SnPt (space group Pm3̄m), same cell size and shape as CoSn by WC → DOS within ~0.2 eV of EF 0.275 states/eV per atom, average vF 10.78 10⁵ m/s
LaGa2 (space group P6/mmm) by PBEsol → DOS within ~0.2 eV of EF 0.550 states/eV per atom, average vF 4.586 10⁵ m/s
Ga₂PSb (space group R3m), P = 2 GPa by r2SCAN (remark: doubtful) → DOS within ~0.2 eV of EF 0.016 states/eV per atom
SnSi2 (space group I4/mmm) by r2SCAN → DOS within ~0.2 eV of EF 0.430 states/eV per atom, average vF 13.22 10⁵ m/s
Zr₃CN (space group R3̄), (0001) in-plane biaxial strain of -3%, no out-of-plane cell relaxation by PW91 → DOS within ~0.2 eV of EF 0.688 states/eV per atom
B2 HfPt (space group Pm-3m) by r2SCAN+rVV10 → DOS within ~0.2 eV of EF 0.721 states/eV per atom, average vF 6.779 10⁵ m/s
Au₂SiP₂ (space group Cmcm), P = 1.5 GPa by r2SCAN → DOS within ~0.2 eV of EF 0.310 states/eV per atom
Ni₄Si₃Ge (space group Pm), (010) in-plane biaxial strain of -3.6%, no out-of-plane cell relaxation by PBE → DOS within ~0.2 eV of EF 0.252 states/eV per atom, average in-plane stress (σxx + σyy)/2 (tensile > 0) -13.66 GPa
MoNbN₂ (space group P6̄m2) by PBEsol → DOS within ~0.2 eV of EF 0.403 states/eV per atom
PdNiSi2 (space group Pmn21) by PBEsol → DOS within ~0.2 eV of EF 0.291 states/eV per atom, Voigt–Reuss–Hill shear modulus 67.77 GPa, isotropic Young's modulus in the Voigt–Reuss–Hill (VRH) scheme 179.6 GPa
FeCu (space group P6̄m2) by PBE → DOS within ~0.2 eV of EF 0.785 states/eV per atom, average vF 3.817 10⁵ m/s, electron spin polarization in an energy window around EF -31.22 %, largest atomic spin magnetic moment 2.263 μ_B; vs measured: Fe0.5Cu0.5 (alloy, Fm-3m): ordered moment = 2.35 μB (for Fe, low-temperature saturation magnetization)
Sb₂AlAs₃ (space group I4̄m2) by LDA → DOS within ~0.2 eV of EF 0.299 states/eV per atom
CoFePtNi (space group Pmmm) by PBE (remark: doubtful) → DOS within ~0.2 eV of EF 0.730 states/eV per atom
ReTaS₄ (space group P6̄m2) by PBE+D3(BJ) → DOS within ~0.2 eV of EF 0.729 states/eV per atom
In2Sn5 (space group C2/m), +2% uniaxial strain along [100] by SCAN → DOS within ~0.2 eV of EF 0.472 states/eV per atom
Y₂AgGe₂ (space group P4/mbm) by WC → DOS within ~0.2 eV of EF 0.507 states/eV per atom